DFT results

LDA run on SrNiSO6 [P312] finished: calculated E_g^dir = 1.203 eV
mBJ run on ordered CdS₀.₂Se₀.₈ [R3m, no. 160] finished: reciprocal of the direction-averaged inverse hole effective mass = 0.456 m_0
r2SCAN run on In₂AlP₂As [Cm, no. 8], at 0.5 GPa finished: frequency of the lowest Γ-point optical mode (negative values denote imaginary frequencies) = 46.27 cm⁻¹
PET-OMat-S (machine-learned potential) run on NbC [Cmcm] finished: average volume per atom = 12.5 Å³/atom; vs experiment: NbC (Fm-3m): volume = 11.16 Å³/atom (diffraction)
r2SCAN run on YScCu2O2S2 [P4mm] finished: reciprocal of the direction-averaged inverse hole effective mass = 0.891 m_0
TM run on MgSc₃O [Pm3̄m, no. 221] finished: average volume per atom = 18.0 Å³/atom
PBEsol run on HfVF₆ [Fm3̄m, no. 225], on the lattice of HfNbF6 finished: max. atomic spin moment m_s = 2.397 μB
PBEsol+SOC run on PtNi₂Al [I4̄m2, no. 119] finished: DOS within ~0.2 eV of E_F = 1.182 states/eV per atom, max. atomic spin moment m_s = 0.126 μB, largest single-atom μ_orb (magnitude) = 0.015 μB
WC run on MoRuNiAl [F4̄3m, no. 216], on the lattice of TiRuNiAl finished: DOS within ~0.2 eV of E_F = 1.263 states/eV per atom, Fermi velocity averaged over the Fermi surface = 2.090 10⁵ m/s, spin polarisation near the Fermi level = -21.39 %, max. atomic spin moment m_s = 0.351 μB
LDA run on TaPt [P4/mmm, no. 123] finished: frequency of the lowest Γ-point optical mode (negative values denote imaginary frequencies) = 120.0 cm⁻¹
PBEsol run on Ca₂YCu₃ [P4/mmm, no. 123] finished: bulk modulus = 49 GPa
r2SCAN run on Ag2B2TeS2Se [C2] finished: average volume per atom = 18.5 Å³/atom
r2SCAN run on TiTaWAl [F4̄3m, no. 216] finished: heat of formation = -0.22 eV/atom
PBEsol run on CaZnVO4 [Imma] finished: DOS within ~0.4 eV of E_F = 0.325 states/eV per atom, spin polarisation near the Fermi level = 74.71 %, Hill-averaged shear modulus G_H = 41.74 GPa, VRH-averaged elastic modulus E = 109.3 GPa, ω_max(Γ) of the simulation cell = 671.5 cm⁻¹, max. atomic spin moment m_s = 0.718 μB
MACE-MPA-0 (machine-learned potential) run on YPt₂Au₃ [Imm2, no. 44] finished: heat of formation = -0.59 eV/atom
SOGGA run on V₃W [Fm3̄m, no. 225] finished: DOS within ~0.2 eV of E_F = 1.337 states/eV per atom, Fermi velocity averaged over the Fermi surface = 4.476 10⁵ m/s
HSE12s run on PbTiO₃ [R3m, no. 160] finished: average volume per atom = 12.2 Å³/atom; vs experiment: PbTiO3 (P4mm): volume = 12.62 Å³/atom (298 K, diffraction)
PET-OMat-S (machine-learned potential) run on Pd4Ga [Cmmm] finished: average volume per atom = 16.3 Å³/atom
r2SCAN run on ScGe₂ [Cmcm, no. 63] finished: heat of formation = -0.59 eV/atom
LDA run on WMo₂Se₂Te₄ [P3m1, no. 156], -1% biaxial strain in the (0001) plane finished: elastic strain energy = 2.885 meV per atom, ⟨σ_∥⟩ (tension positive) = -1.942 GPa
MEAM (force field) run on Pt7Ni [Fm-3m], +2% biaxial strain in the (001) plane finished: average volume per atom = 14.7 Å³/atom
r2SCAN run on WMoRu₃Ir₃ [Amm2, no. 38] finished: DOS within ~0.2 eV of E_F = 0.489 states/eV per atom
HSE06 run on BaCaGeBi [Pmmm, no. 47], on the lattice of BaCaSnBi (remark: without LO-TO splitting) finished: highest Γ-point phonon frequency = 139 cm⁻¹
r2SCAN run on ZrRuFeSi [F4̄3m, no. 216] (remark: without LO-TO splitting) finished: highest Γ-point phonon frequency = 279 cm⁻¹
r2SCAN run on Sr2YAuO6 [Fm-3m], on the lattice of Ba2YAuO6 (remark: without LO-TO splitting) finished: highest Γ-point phonon frequency = 733 cm⁻¹
HSE06 run on CsVN₂ [Fd3̄m, no. 227] finished: calculated bandgap = 1.29 eV
SOGGA run on Sc₄RuCo [I422, no. 97] (remark: without LO-TO splitting) finished: highest Γ-point phonon frequency = 259 cm⁻¹
rVV10 run on orthorhombic CuGeO₃, +1% biaxial strain in the (001) plane (remark: not the ground state; without LO-TO splitting) finished: highest Γ-point phonon frequency = 784 cm⁻¹; vs experiment: unstrained CuGeO3 (Pmma): highest zone-centre phonon = 879 cm⁻¹ (Raman scattering)
DD-r2SCANH run on ordered InSe₀.₇₅S₀.₂₅ [R3m, no. 160], +2% biaxial strain in the (0001) plane finished: calculated E_g^dir = 1.150 eV
HSE06 run on Ge5Sn3C6 [Cm] finished: heat of formation = 0.76 eV/atom
PET-OMat-S+D3(BJ) (machine-learned potential) run on CaSnO3 [Cmcm], +1% uniaxial strain along [100] finished: elastic strain energy = 1.176 meV per atom, applied uniaxial stress (σ > 0 for tension) = 3.030 GPa
TM run on HfSeH2 [R3m] finished: calculated E_g^dir = 0.960 eV